At the PBEsol level, rhombohedral CsCrS$_{2}$ (R-3m) shows an E$_{f}$ of -0.90 eV per atom.
At the PBE+D3(BJ) level, monoclinic LiBiCl$_{4}$ (C2/m) shows an E$_{f}$ of -1.37 eV per atom.
According to PET-OMat-S (machine-learned potential), trigonal In$_{3}$NSb$_{2}$ (P3m1) has an E$_{f}$ of 0.24 eV per atom.
According to PBEsol, TaAsO (P21/c) has an E$_{f}$ of -1.30 eV per atom.
At the LDA level, cubic Ni$_{4}$TiSiO$_{8}$ (F-43m) (remark: doubtful: it includes the strain energy of another functional's geometry) shows an E$_{f}$ of -1.94 eV per atom.
According to PBEsol, tetragonal LuAlO$_{3}$ (I4/mcm) has an E$_{f}$ of -3.42 eV per atom.
According to PBEsol, monoclinic Pd$_{3}$NiGe$_{4}$ (Pm) has an E$_{f}$ of -0.47 eV per atom.
Experimentally, SiC (phase not stated) has a formation enthalpy of -65.3 kJ/mol, or -0.338 eV/atom (298 K). At the PET-MAD-S 1.6 (machine-learned potential) level, 2H-SiC (P63mc) (started as wurtzite) shows an E$_{f}$ of -0.33 eV per atom.
At the rev-vdW-DF2 level, Re2S4Cl5 (P1) shows an E$_{f}$ of -0.50 eV per atom.
At the PBE level, TaNb4N5 (P-6m2) shows an E$_{f}$ of -1.17 eV per atom.
According to PBEsol, trigonal YSc$_{3}$Ga$_{2}$N$_{6}$ (P3m1) has an E$_{f}$ of -1.33 eV per atom.
According to PBEsol, orthorhombic TiVSi$_{4}$ (Amm2) (remark: doubtful: it includes the strain energy of another functional's geometry) has an E$_{f}$ of -0.53 eV per atom.
At the PET-MAD-S 1.6 (machine-learned potential) level, orthorhombic Re$_{2}$S$_{3}$Te (Imm2) (remark: doubtful: it includes the strain energy of another functional's geometry) shows an E$_{f}$ of -0.19 eV per atom.
At the SevenNet-l3i5 (machine-learned potential) level, orthorhombic InGaTe$_{2}$ (I222) shows an E$_{f}$ of -0.26 eV per atom.
At the rev-vdW-DF2 level, orthorhombic Mn$_{2}$OSeI$_{2}$ (Pmm2) shows an E$_{f}$ of -0.71 eV per atom.
At the PBE level, Al2PAs (Cm) shows an E$_{f}$ of -0.55 eV per atom.
According to PBE+U, Li2FeF5 (C2/c) has an E$_{f}$ of -2.94 eV per atom.
According to r²SCAN, cubic FePtNi$_{6}$ (Fm-3m) (remark: doubtful: it includes the strain energy of another functional's geometry) has an E$_{f}$ of -0.09 eV per atom.
According to PET-OMat-S (machine-learned potential), rhombohedral Li$_{4}$AgCuSb$_{2}$ (R3m) has an E$_{f}$ of -0.43 eV per atom.
At the MACE-MPA-0 (machine-learned potential) level, rhombohedral Hg$_{2}$PCl (R3m) shows an E$_{f}$ of -0.17 eV per atom.
At the PET-OMat-S (machine-learned potential) level, monoclinic ScNbNi$_{2}$ (Pm) shows an E$_{f}$ of -0.29 eV per atom.
In experiments on ZnS (F-43m), the formation enthalpy is -206 kJ/mol (298 K, thermochemical tables). At the rev-vdW-DF2 level, 4H-ZnS (P6$_{3}$mc) (initial symmetry P63mc, configuration 2) (remark: doubtful: it includes the strain energy of another functional's geometry) shows an E$_{f}$ of -0.90 eV per atom.
At the PBE level, tetragonal Cr$_{4}$MnBi$_{2}$ (I4/mcm) shows an E$_{f}$ of 0.47 eV per atom.
At the rev-vdW-DF2 level, hexagonal BeCu$_{2}$SiC$_{2}$ (P-6m2) shows an E$_{f}$ of 0.58 eV per atom.